{"compound": "Hf3NbS8", "space_group": "Pm-3m", "system": "at 4.5 GPa", "method": "TPSS", "calculated band gap [eV]": 0.00}
{"compound": "Al2GaAs3", "space_group": "I-4m2", "system": "ε_biax = +3% in the (110) plane, all other strains zero", "method": "SCAN", "calculated band gap [eV]": 1.20}
{"compound": "ordered Si0.5Ge0.5", "space_group": "Pmma", "system": "uniaxially strained by -2.4% along [001]", "measured": "Si0.5Ge0.5 (alloy, amorphous): optical gap 1.45 eV (film, hydrogenated a-Si,Ge:H, about 50 at.% Ge, glow discharge, Tauc plot)", "method": "GW (G0W0 from PBE)", "calculated band gap [eV]": 0.69}
{"compound": "AlSbO4", "space_group": "P-42_1m", "method": "HSE06@PBE", "calculated band gap [eV]": 4.12}
{"compound": "Sn2Si4C5Ge", "space_group": "P3m1", "method": "DFT (LDA)", "calculated band gap [eV]": 0.00}
{"compound": "GaAl2InO6", "space_group": "Cm", "method": "DFT-PBE", "calculated band gap [eV]": 2.18}
{"compound": "In2ClI", "space_group": "P4/mmm", "method": "DFT-r2SCAN", "calculated band gap [eV]": 1.04}
{"compound": "ordered W0.5Mo0.5S2", "space_group": "P-6m2", "system": "(0001)-plane biaxial strain: -1.5%", "measured": "unstrained W0.5Mo0.5S2 (alloy, P63/mmc): band gap 1.4 eV (photoluminescence at ambient conditions)", "method": "DFT-r2SCAN", "calculated band gap [eV]": 0.96}
{"compound": "CaSi2", "space_group": "P4_132", "measured": "CaSi2 (6-layer polytype, R-3m): band gap 0 eV (metallic, no gap)", "method": "DFT-HSE06", "calculated band gap [eV]": 0.00}
{"compound": "WSn3Se3Te5", "space_group": "P3m1", "method": "r2SCAN+rVV10", "calculated band gap [eV]": 0.00}
{"compound": "spinel CoCr2O4", "measured": "band gap 2.5 eV (single crystal, 10 K, optical conductivity onset from reflectivity)", "method": "HSEsol", "calculated band gap [eV]": 3.58}
{"compound": "Ta3AlC2", "space_group": "P63/mmc", "system": "-3% uniaxial strain along [0001]", "method": "DFT (LDA)", "calculated band gap [eV]": 0.00}